{"formula": "AlB2P3", "sg": "P3m1", "xc": "GGA-PBE", "electronic density of states near the Fermi level (within about 0.4 eV) [states/eV per atom]": 0.168}
{"formula": "NbW2MoSi8", "sg": "Cmmm", "case": "+3% biaxial strain in the (100) plane", "xc": "GGA-PBEsol", "remark": "doubtful: the average over energy may be far from the value at the Fermi level itself, and can even change the other way", "electronic density of states near the Fermi level (within about 0.4 eV) [states/eV per atom]": 0.253}
{"formula": "Ta5MoN6", "sg": "P-6m2", "case": "biaxial ε_∥ = +1.2%, (0001) plane", "xc": "GGA-PBE", "electronic density of states near the Fermi level (within about 0.4 eV) [states/eV per atom]": 0.174}
{"formula": "TiRuO4", "sg": "P21/c", "case": "at 2.5 GPa", "xc": "BLYP", "electronic density of states near the Fermi level (within about 0.4 eV) [states/eV per atom]": 0.648, "spin polarization around the Fermi energy [%]": -7.38, "maximum spin magnetic moment on a single atom [μ_B]": 0.170}
{"formula": "Ti2Co21B6", "sg": "Fm-3m", "xc": "GGA-PBE", "electronic density of states near the Fermi level (within about 0.4 eV) [states/eV per atom]": 1.057, "spin polarization around the Fermi energy [%]": -45.54, "maximum spin magnetic moment on a single atom [μ_B]": 1.638}
{"formula": "Ba5Si3", "sg": "I4/mcm", "xc": "GGA-PBE", "electronic density of states near the Fermi level (within about 0.4 eV) [states/eV per atom]": 0.635}
{"formula": "TiHf2NbS8", "sg": "Cmm2", "xc": "r²SCAN", "electronic density of states near the Fermi level (within about 0.4 eV) [states/eV per atom]": 0.429}
{"formula": "Hf5Ge3", "sg": "P63/mcm", "case": "-1.5% biaxial strain in the (10-10) plane, other dimensions held", "xc": "AM05", "electronic density of states near the Fermi level (within about 0.4 eV) [states/eV per atom]": 0.472}
{"formula": "WMo2VS8", "sg": "P-6m2", "xc": "r²SCAN", "electronic density of states near the Fermi level (within about 0.4 eV) [states/eV per atom]": 0.080, "spin polarization around the Fermi energy [%]": -33.96, "maximum spin magnetic moment on a single atom [μ_B]": 0.955}
{"formula": "TiV2NbO8", "sg": "Cmmm", "xc": "r²SCAN", "electronic density of states near the Fermi level (within about 0.4 eV) [states/eV per atom]": 0.295, "spin polarization around the Fermi energy [%]": 98.97}
{"formula": "HfV2H4", "sg": "I41/a", "case": "-1.5% biaxial strain in the (001) plane", "xc": "r²SCAN", "electronic density of states near the Fermi level (within about 0.4 eV) [states/eV per atom]": 0.428, "strain energy [meV per atom]": 2.919, "avg. in-plane stress (+ = tension) [GPa]": -3.637}
{"formula": "Mn2FePt9", "sg": "P4/mmm", "xc": "GGA-PBEsol", "electronic density of states near the Fermi level (within about 0.4 eV) [states/eV per atom]": 0.839, "spin polarization around the Fermi energy [%]": 3.05, "maximum spin magnetic moment on a single atom [μ_B]": 3.785}
{"formula": "HfTi3N4", "sg": "C2/m", "case": "+2.4% biaxial strain in the (100) plane", "xc": "WC", "electronic density of states near the Fermi level (within about 0.4 eV) [states/eV per atom]": 0.406}
{"formula": "HfZr2TiN4", "sg": "Cmmm", "xc": "GGA-PBE", "electronic density of states near the Fermi level (within about 0.4 eV) [states/eV per atom]": 0.376}
{"formula": "MgMn6Sn6", "sg": "P6/mmm", "xc": "GGA-PBEsol", "electronic density of states near the Fermi level (within about 0.4 eV) [states/eV per atom]": 0.610, "spin polarization around the Fermi energy [%]": -29.24, "maximum spin magnetic moment on a single atom [μ_B]": 2.291, "experiment": "ordered moment 2.29 μB (single crystal, for Mn, 5 K, single-crystal neutron diffraction)"}
{"formula": "Hf3Pd2Si3", "sg": "Cmcm", "case": "at the lattice parameters of Hf3Ni2Si3", "xc": "GGA-PBE", "electronic density of states near the Fermi level (within about 0.4 eV) [states/eV per atom]": 0.364}